[GGA-PBE] In (indium) [Pm-3m]: unit cell dimension a = 3.098 Å
[GGA-PBEsol] InBi (indium bismuthide) [Pmmn], biaxial ε∥ = -3%, (001) plane: unit cell dimension a = 5.383 Å, unit-cell parameter b = 6.015 Å, lattice parameter c = 3.526 Å, crystal density = 9.420 g cm⁻³, mean distance to the closest neighbouring atom = 3.094 Å, minimum distance from In to its nearest neighbors = 3.094 Å
[GGA-PBEsol] NbTiGe2Si2 [F222], uniaxially strained by +1% along [010]: unit cell dimension a = 4.883 Å, unit-cell parameter b = 8.514 Å, lattice parameter c = 8.661 Å, crystal density = 6.312 g cm⁻³, mean distance to the closest neighbouring atom = 2.571 Å, minimum distance from Ge to its nearest neighbors = 2.555 Å
[DFT-LDA] SnPb2Se2Te [I4/mmm]: unit cell dimension a = 4.321 Å, lattice parameter c = 18.32 Å, crystal density = 7.949 g cm⁻³, mean distance to the closest neighbouring atom = 3.005 Å
[rev-vdW-DF2] PbSnSSe [Amm2], +0.8% uniaxial strain along [100]: unit cell dimension a = 4.324 Å, unit-cell parameter b = 4.193 Å, lattice parameter c = 11.73 Å, crystal density = 6.824 g cm⁻³, mean distance to the closest neighbouring atom = 2.725 Å, minimum distance from Se to its nearest neighbors = 2.697 Å
[GGA-PBE] Co4Ni4Si3Ge [Pm], -1% uniaxial strain along [010]: unit cell dimension a = 5.033 Å, unit-cell parameter b = 3.694 Å, lattice parameter c = 7.131 Å, crystal density = 7.859 g cm⁻³, mean distance to the closest neighbouring atom = 2.312 Å, minimum distance from Si to its nearest neighbors = 2.257 Å
[r2SCAN meta-GGA] InAlScYN4 [Cm], uniaxially strained by -1.2% along [001]: unit cell dimension a = 10.64 Å, unit-cell parameter b = 3.183 Å, lattice parameter c = 5.714 Å, crystal density = 5.735 g cm⁻³, mean distance to the closest neighbouring atom = 2.137 Å, minimum distance from Al to its nearest neighbors = 1.946 Å
[GGA-PBE] PtRb2S2 [Immm]: unit cell dimension a = 3.689 Å, unit-cell parameter b = 7.376 Å, lattice parameter c = 10.02 Å, crystal density = 5.242 g cm⁻³, mean distance to the closest neighbouring atom = 2.809 Å, minimum distance from S to its nearest neighbors = 2.394 Å [experiment: a = 3.64, b = 7.33, c = 9.87 Å (diffraction, on the paper's own axes)]
[GGA-PBEsol] alpha-quartz-type carbon dioxide, at 10 GPa: unit cell dimension a = 3.954 Å, lattice parameter c = 4.547 Å, crystal density = 3.562 g cm⁻³, mean distance to the closest neighbouring atom = 1.382 Å, minimum distance from C to its nearest neighbors = 1.382 Å, maximum first-shell bond length around carbon = 1.390 Å [experiment: CO2 (solid, Pa-3) at ambient pressure: density 1.56 g/cm³ (solid)]
[GGA-PBE] BiCu2SbS4 [P21/m], uniaxially strained by -1.2% along [010]: unit cell dimension a = 6.216 Å, unit-cell parameter b = 3.848 Å, lattice parameter c = 14.58 Å, crystal density = 5.580 g cm⁻³, mean distance to the closest neighbouring atom = 2.369 Å, minimum distance from Bi to its nearest neighbors = 2.592 Å
[GGA-PBEsol] In5GaN6 [P3m1], +1.5% biaxial strain in the (0001) plane: unit cell dimension a = 3.531 Å, lattice parameter c = 16.77 Å, crystal density = 6.672 g cm⁻³, mean distance to the closest neighbouring atom = 2.114 Å, minimum distance from N to its nearest neighbors = 1.934 Å, maximum first-shell bond length around nitrogen = 2.184 Å
[GGA-PBE] Ni4NdB [P6/mmm]: unit cell dimension a = 5.049 Å, lattice parameter c = 6.978 Å [experiment: a = 5.054 Å (298 K)]
[GGA-PBEsol] Al2CoRu [P4/mmm], ordered P4/mmm structure with 67% unlike-atom pairs: unit cell dimension a = 2.891 Å, lattice parameter c = 5.898 Å, crystal density = 7.210 g cm⁻³, mean distance to the closest neighbouring atom = 2.520 Å
[GGA-PBEsol] AlInMgO4 [R3m]: unit cell dimension a = 3.285 Å, lattice parameter c = 25.17 Å, crystal density = 4.873 g cm⁻³, mean distance to the closest neighbouring atom = 1.944 Å, minimum distance from O to its nearest neighbors = 1.858 Å, maximum first-shell bond length around oxygen = 2.179 Å
[GGA-PBEsol] Pb2SbVO6 [Pmm2], uniaxially strained by -0.5% along [010]: unit cell dimension a = 4.053 Å, unit-cell parameter b = 7.942 Å, lattice parameter c = 4.101 Å, crystal density = 8.593 g cm⁻³, mean distance to the closest neighbouring atom = 2.037 Å, minimum distance from O to its nearest neighbors = 1.760 Å
[r2SCAN meta-GGA] Pt2TiS2Se4, isolated sheet, -1% uniaxial strain along the shortest lattice vector: unit cell dimension a = 3.570 Å, unit-cell parameter b = 18.31 Å, mean distance to the closest neighbouring atom = 2.438 Å, thickness t measured between outermost atomic centres = 3.153 Å, minimum distance from Se to its nearest neighbors = 2.471 Å, maximum first-shell bond length around selenium = 2.662 Å
[GGA-PBE] ZnNa2Ge [Cmcm]: unit cell dimension a = 9.243 Å, unit-cell parameter b = 7.440 Å, lattice parameter c = 5.518 Å, crystal density = 3.221 g cm⁻³, mean distance to the closest neighbouring atom = 2.799 Å, minimum distance from Zn to its nearest neighbors = 2.451 Å [experiment: a = 9.192, b = 7.42, c = 5.5 Å (single crystal, 167 K, single-crystal X-ray diffraction, on the paper's own axes)]
[GGA-PBE] K3Sb (potassium antimonide) [P63/mmc]: unit cell dimension a = 6.108 Å, lattice parameter c = 10.84 Å, crystal density = 2.266 g cm⁻³, mean distance to the closest neighbouring atom = 3.558 Å [experiment: a = 6.03, c = 10.69 Å (α), density 2.35 g/cm³ (hexagonal, calculated from crystal structure)]
[GGA-PBE] MoY2N2O2 [P-6m2], at 2.5 GPa: unit cell dimension a = 3.368 Å, lattice parameter c = 9.676 Å, crystal density = 5.830 g cm⁻³, mean distance to the closest neighbouring atom = 2.166 Å, average Y-site bond length (6 nearest neighbors) = 2.376 Å
[PBE+D3(BJ)] Pt2VSe4Te2 [P-3m1], biaxial ε∥ = +2%, (0001) plane: unit cell dimension a = 3.886 Å, lattice parameter c = 15.10 Å, crystal density = 8.514 g cm⁻³, mean distance to the closest neighbouring atom = 2.598 Å, minimum distance from Te to its nearest neighbors = 2.630 Å, maximum first-shell bond length around tellurium = 2.630 Å
[r2SCAN meta-GGA] SnBaCSe [R3m], at 2 GPa: unit cell dimension a = 4.122 Å, lattice parameter c = 23.72 Å, crystal density = 4.953 g cm⁻³, mean distance to the closest neighbouring atom = 2.346 Å, average Ba-site bond length (3 nearest neighbors) = 2.632 Å
[GGA-PBE] Na4SnO4 (sodium orthostannate) [P-1], uniaxially strained by -1% along [001]: unit cell dimension a = 5.965 Å, unit-cell parameter b = 5.978 Å, lattice parameter c = 8.881 Å, crystal density = 3.267 g cm⁻³, mean distance to the closest neighbouring atom = 2.152 Å, minimum distance from O to its nearest neighbors = 1.969 Å
[GGA-PBE] In9Fe4La11 [Cmmm]: unit cell dimension a = 15.12 Å, unit-cell parameter b = 22.52 Å, lattice parameter c = 3.884 Å
[GGA-PBE] W2MoO9 [Cmmm], +2.25% biaxial strain in the (001) plane: unit cell dimension a = 7.627 Å, unit-cell parameter b = 13.18 Å, lattice parameter c = 3.819 Å, crystal density = 5.255 g cm⁻³, mean distance to the closest neighbouring atom = 1.930 Å, minimum distance from Mo to its nearest neighbors = 1.910 Å